Simulation summary

r²SCAN gives an orthorhombic InLiS2(100) slab (thickness t = 6.9 Å) a surface energy of 0.55 J/m2.
MACE-MPA-0 (machine-learned potential) predicts that triclinic GaZn7Ag3Sr3 (P1) (large pair separation) has an interaction energy of the pair (negative for attraction) of 0.092 eV.
r²SCAN gives a neutral tin vacancy in orthorhombic SnGa2Ti5 (Fmmm) (32-atom supercell) a density of states within about 0.4 eV of the Fermi level of 1.006 states/eV per atom.
HSE06 predicts that a tetragonal RhLaMgSi2(100) slab (I-4m2) (thickness t = 4.1 Å) has a calculated band gap of 0.00 eV.
PBEsol predicts that rhombohedral SnCdRb2Cl6 (R-3) has a mean electron mass of 0.38 m_e.
r²SCAN predicts that a tetragonal Al4NiSc2Si2(001) slab (I4/mmm) (thickness t = 9.3 Å) has a surface energy of 1.27 J/m2.
r²SCAN gives tin replacing phosphorus (4-fold site) in tetragonal Cd4CsP3 (P4/mmm) (1/12 substitution) a lattice constant a of 4.443 Å, a lattice constant c of 10.90 Å, a mean distance from the doped site to its 4 nearest neighbours of 2.865 Å and a change in volume per atom of 1.912 %.
r²SCAN predicts that silicon replacing tin in rhombohedral ordered Sn0.25Ge0.75 (R-3m) (1/8 substitution) has a substitution energy of 0.04 eV.
r²SCAN gives orthorhombic GaPd2Y (Pnma) a density of states within about 0.4 eV of the Fermi level of 0.483 states/eV per atom.
PBEsol predicts that the neutral barium self-interstitial in rhombohedral GaAgMgBa (R3m) (32-atom host supercell, chemical potentials taken from the elemental phases) has a defect formation energy of 1.24 eV.
PBEsol predicts that the neutral hydrogen interstitial in trigonal NbZnF6 (P312) (24-atom supercell) has a density of states within about 0.4 eV of the Fermi level of 0.782 states/eV per atom.
r²SCAN predicts that the (010) surface of Hf3WC4 (C2/m) (8.0 Å film) has a density of states within about 0.2 eV of the Fermi level of 0.307 states/eV per atom.
AM05 predicts that arsenic replacing antimony (next to 4 Ga) in orthorhombic ordered Ga0.75Al0.25Sb (Amm2) (1/16 substitution) (remark: doubtful: it includes the strain energy of another functional's geometry) has a substitution energy of -0.21 eV.
PBEsol+D3 gives monoclinic BiBa5SbO2 (Cm) a hole mass (harmonic mean over directions) of 0.924 m_e and an energy of mixing from Ba5Bi2O2 and Ba5Sb2O2 in the C2/m structure of 0.530 meV/atom.
optB86b-vdW gives an orthorhombic InAgSe2(010) slab (thickness t = 8.5 Å) a calculated band gap of 1.01 eV. When bulk InAgSe2 (I-42d) is measured, the band gap is 1.24 eV (single crystal, 80 K, optical absorption edge).
PET-MAD-S 1.6 (machine-learned potential) gives aluminum replacing silicon (site 1 of 2) in orthorhombic Sn3Ge2Si (Pmm2) (1/4 substitution) a substitution energy of -0.26 eV.
SCAN+rVV10 predicts that triclinic PdSeICl (P-1) has a hole mass (harmonic mean over directions) of 0.889 m_e.
optPBE-vdW predicts that a rhombohedral Ga2InRhSc4(11-20) slab (R-3m) (thickness t = 4.7 Å) (remark: doubtful: it includes the strain energy of another functional's geometry) has a surface energy of 1.11 J/m2.
PBEsol predicts that a hexagonal SnAgY(10-10) slab (P63mc) (thickness t = 16.2 Å) has a density of states within about 0.2 eV of the Fermi level of 0.450 states/eV per atom.
r²SCAN gives P substituting for N (site 2 of 3) in Cr3N2 (C2/m) (1 in 18) (remark: doubtful: the cells may be in different spin or electronic states, so their differences needn't come from the stated change) a density of states within about 0.4 eV of the Fermi level of 0.464 states/eV per atom.
SevenNet-l3i5 (machine-learned potential) predicts that Br substituting for Se (next to 1 In and 2 Sb) in Ba2InSbSe5 (P21) (1 in 20) has a substitution energy of -0.67 eV.
HSE06 predicts that tetragonal AgRuScY (P4mm) has a density of states within about 0.2 eV of the Fermi level of 0.417 states/eV per atom.
r²SCAN gives phosphorus replacing oxygen (site 6 of 7) in monoclinic Zr3PbO7 (P21/m) (1/28 substitution) a net spin moment of the cell of 1 μB and a largest spin moment on one atom of 0.427 μB.
PBEsol gives sulfur replacing arsenic (8-fold site) in rhombohedral Cd4KAs3 (R-3m) (1/12 substitution) a density of states within about 0.4 eV of the Fermi level of 0.122 states/eV per atom.